Calculated properties

At the DFT-HSE06 level, Sc2Co3Ga (space group R-3m) (-0.5% uniaxial strain along [1-100]) shows a lowest optical phonon at the zone centre (negative if imaginary) of 92.16 cm⁻¹. According to DFT-r2SCAN, CaZnSn (space group P63/mmc) (on the lattice of BaZnSn) has a resistivity times mean free path, ρλ (along c) of 91.38 10⁻¹⁶ Ω m². According to DFT (LDA), PbSiGe4 (space group Cc) has a calculated band gap of 0.00 eV. According to DFT-HSE06, RuC2 (space group Immm) has a bulk modulus of 283 GPa. At the PET-MAD-S 1.6 (machine-learned potential) level, YAlO3 (space group R-3c) shows a volume of 10.1 Å³/atom. Experiment gives YAlO3 (P63/mmc) a volume of 12.34 Å³/atom (diffraction). According to DFT-r2SCAN, Cu2InAlSe4 (space group I-42m) has a lowest optical phonon at the zone centre (negative if imaginary) of 58.36 cm⁻¹. At the DFT (LDA) level, ZrVSi (space group P4/nmm) (remark: doubtful: it includes the strain energy of another functional's geometry) shows a formation energy of -0.80 eV/atom. At the AM05 level, CdPb5Se6 (space group C2/m) shows a calculated band gap of 0.73 eV.